Crystal, Symmetry, System, Method, Remark, Result, measured
Gd3 Ni4 Sb4 Y1, P-43m, at p = 12 GPa, HSEsol, -, maximum site-projected spin moment 7.000 μB, -
As3 Ga4 Sb1, P-43m, -, DFT-PBE, -, mass density 5.129 g/cm³; average nearest-neighbor distance ⟨d_NN⟩ 2.530 angstrom; a-axis lattice constant 5.872 angstrom; mean bond length between the Sb site and its 4 nearest neighbours 2.626 angstrom, -
HfZr3Mo2N6, P-3m1, +1% biaxial strain in the (11-20) plane, DFT (LDA), -, density of states within about 0.4 eV of the Fermi energy 0.422 states/eV per atom, -
InYAs2N4, Pmm2, on the lattice of InYAl2N4, DFT-PBE, doubtful, density of states within about 0.2 eV of the Fermi energy 0.151 states/eV per atom, -
B2 N1 P1, R3m, -, DFT (LDA), -, G_Hill 196.1 GPa; E_Hill 458.8 GPa; stiffness matrix element C11 466.2 GPa; stiffness matrix element C12 99.38 GPa; stiffness matrix element C13 82.43 GPa; stiffness matrix element C33 637.0 GPa, -
Ca2 Cd1 Hg1 S4, P3m1, -, DFT-PBE, -, harmonic average of the effective mass of holes over crystal directions 0.370 m_e; G_Hill 8.98 GPa; E_Hill 25.18 GPa; stiffness matrix element C11 59.07 GPa; stiffness matrix element C12 38.07 GPa, -
Ge1 Mg4 O8 Si1, P3m1, -, GLLB-SC, -, calculated minimum direct band gap 7.273 eV, -
Mg1 O2 Zn1, P-4m2, at p = 10 GPa, r2SCAN+D3(BJ), -, mean atomic volume 11.0 Å3/atom, -
Zn4GeSiO8, I-4, -1% uniaxial strain along [110], PBEsol+D3, -, calculated VBM–CBM gap 2.24 eV, -
CoCl2, -, "sheet, +1.2% biaxial strain in its plane", DFT-PBE, without LO-TO splitting, highest phonon wavenumber at q = 0 (without LO–TO splitting) 236 cm⁻¹, -
MgZn2O3, Imm2, "+3% biaxial strain in the (001) plane, other dimensions held", DFT-PBE, without LO-TO splitting, highest phonon wavenumber at q = 0 (without LO–TO splitting) 468 cm⁻¹, -
Ga2 Ir1 Mn1, P4/mmm, -, PET-OMat-S (machine-learned potential), without LO-TO splitting, highest phonon wavenumber at q = 0 (without LO–TO splitting) 217 cm⁻¹, -
wurtzite indium nitride, P6₃mc, uniaxial strain ε = -1.5% along [0001], DFT-HSE06, "doubtful: the step to a band edge, which was taken from another method's bands, may not hold here", calculated VBM–CBM gap 0.41 eV, unstrained InN (P63mc): band gap 0.7 eV (photoluminescence)
Hg2 Se1 Te1, R3m, at p = 3 GPa, MACE-MPA-0 (machine-learned potential), -, mean atomic volume 31.8 Å3/atom, -
Ni2 O1 Te1, P4/mmm, -, DFT-PBEsol, not the ground state, magnetic moment per atom 0.24 μ_B/atom, -
cinnabar mercury telluride, P3₁21, -, PBE+D3, -, mean atomic volume 30.9 Å3/atom, HgTe (F-43m): volume 33.70 Å³/atom (diffraction)
Co1 Cu3, R-3m, -, DFT-PBE, -, magnetic moment per atom 0.41 μ_B/atom, -
SnGe3, P3m1, "+1.5% biaxial strain in the (11-20) plane, other dimensions held", DFT-r2SCAN, -, average nearest-neighbor distance ⟨d_NN⟩ 2.540 angstrom; minimum distance from Ge to its nearest neighbors 2.501 angstrom; longest center-to-vertex distance in the Ge coordination polyhedron 2.697 angstrom, -
Mo1 W1, Cmme, at p = 12 GPa, PET-OMat-S (machine-learned potential), -, mean atomic volume 15.4 Å3/atom, -
Al2 N1 P1, R3m, "Pm ordering, 50% unlike pairs", DFT-PBEsol, -, density of states within about 0.4 eV of the Fermi energy 0.094 states/eV per atom; energy per atom referenced to the R3m atomic arrangement 0.000 meV per atom, -
Bi1 Si2 Sr1, P4/mmm, at p = 0.5 GPa, DFT-PBE, doubtful, mean carrier speed at the Fermi energy 5.523 10⁵ m/s, -
yttrium scandate (YScO₃), R-3c, -, WC, doubtful: it includes the strain energy of another functional's geometry, heat of formation -3.55 eV/atom, -
Mo1 S8 W3, Imm2, uniaxial strain ε = +1.2% along [001], PBE+D3(BJ), -, longest center-to-vertex distance in the Mo coordination polyhedron 2.417 angstrom; avg. transverse strain ε_T -0.200 %, -
Ba1 Hf2 O6 Sr1, I-42m, +2% (110) biaxial strain, PBEsol0, -, calculated minimum direct band gap 5.843 eV, -
Ga7 In1 P8, P3m1, +2% (0001) biaxial strain, DFT (LDA), -, strain component in the direction normal to (0001) -0.762 %, -
TiNb3Al2C2, P3m1, +2.4% biaxial strain in the (0001) plane, PET-MAD-S 1.6 (machine-learned potential), -, strain energy per atom 14.76 meV per atom; average of the two in-plane principal stresses (tension taken as positive) 6.606 GPa, -
Ca1 Hf2 O6 Pb1, P4/mmm, -, SevenNet-l3i5 (machine-learned potential), without LO-TO splitting, highest phonon wavenumber at q = 0 (without LO–TO splitting) 810 cm⁻¹, -
Bi2 Mg2 Sr1, P-3m1, same cell size and shape as BaMg₂Bi₂, HSE06@PBE, -, calculated VBM–CBM gap 0.77 eV, -
B1 Mn3, Cmcm, same cell size and shape as Re₃B, DFT-PBE, -, magnetic moment per atom 2.10 μ_B/atom, -
B2 TiCu, Pm-3m, -, DFT-PBEsol, without LO-TO splitting, highest phonon wavenumber at q = 0 (without LO–TO splitting) 210 cm⁻¹, -
C2 N3 Nb2 W3, Pm, -, DFT (LDA), -, density of states within about 0.2 eV of the Fermi energy 0.178 states/eV per atom, -
Co1 Ni1 Si2, P4/mmm, -1.2% (100) biaxial strain, PET-OMat-S (machine-learned potential), -, mean atomic volume 10.9 Å3/atom, -